Computed values

Ti4CoO8 (space group C2/m, no. 12); PBEsol; average DOS within approximately ±0.4 eV of the Fermi level 0.572 states/eV per atom; spin polarization ratio near the Fermi energy -52.33 %; max. atomic spin moment m_s 1.811 Bohr magnetons
Pd12Ag3Sn (space group P4/mmm); r²SCAN; computed electronic band gap 0.0 eV
NbSn2S3Se3 (space group R3, no. 146); r²SCAN+rVV10; cell volume per atom 24 A^3/atom
TaSn3S2Se6 (space group P2/m); r²SCAN+rVV10; formation energy from the elements -0.6 eV atom⁻¹
fcc elemental iron (space group Fm-3m, no. 225); AM05; average DOS within approximately ±0.2 eV of the Fermi level 1.708 states/eV per atom; average v_F 2.432 10⁵ m/s; spin polarization ratio near the Fermi energy -19.97 %; max. atomic spin moment m_s 2.392 Bohr magnetons; vs lab value: ordered moment = 0.7 μB (γ (fcc), for Fe, approximate, metastable γ-Fe at low temperature)
PtTa2S2Se4 (space group P3m1, no. 156), lattice parameters set to HfTa2S2Se4 values; optB88-vdW; average DOS within approximately ±0.2 eV of the Fermi level 0.777 states/eV per atom
AlB2 (space group P6/mmm); PBEsol; bulk modulus B_0 191 GPa; vs lab value: bulk modulus = 170 GPa
tantalum disulphide (TaS2) (space group Pa-3, no. 205); HSE06+D3(BJ) (remark: doubtful: it includes the strain energy of another functional's geometry); formation energy from the elements -0.8 eV atom⁻¹; vs lab value: TaS2 (P63/mmc): formation enthalpy = -354 kJ/mol (powder, Kubaschewski's thermochemical tables)
ordered Sc2Se1.5Te1.5 (space group R-3m, no. 166); r²SCAN+D3(BJ); formation energy from the elements -1.6 eV atom⁻¹
Ge2SeTe, sheet; PBEsol (remark: doubtful); electron affinity 3.6 eV
Zn3PrBi2 (space group P-3m1, no. 164); PBEsol; formation energy from the elements -0.2 eV atom⁻¹
OsIn3 (space group P42/mnm, no. 136); BEEF-vdW; bulk modulus B_0 86 GPa
ScTiMn4 (space group F-43m, no. 216), UUDD spin arrangement; BLYP (remark: doubtful: the cell isn't fully relaxed); cell volume per atom 14 A^3/atom
C4H2N2Te4 (space group P21/c, no. 14), under 4.5 GPa pressure; rVV10; a-axis length 4.638 Å; lattice parameter b 12.37 Å; unit-cell parameter c 6.915 Å; mass per unit volume 5.116 g/cm^3; nearest-neighbor distance averaged over all atoms 1.509 Å
TaNb2MoW12 (space group Fmmm, no. 69), under 16 GPa pressure; r²SCAN; a-axis length 6.270 Å; lattice parameter b 8.886 Å; unit-cell parameter c 17.71 Å; mass per unit volume 17.97 g/cm^3; nearest-neighbor distance averaged over all atoms 2.700 Å; minimum first-shell coordination distance d_min of Ta 2.718 Å
alpha-dimagnesium tricarbide, -1% equibiaxial strain in (001); rSCAN; direction-averaged hole mass m_h (harmonic mean) 1.266 m₀; strain energy E_s 1.844 meV atom⁻¹; average in-plane stress (tensile positive) -2.128 GPa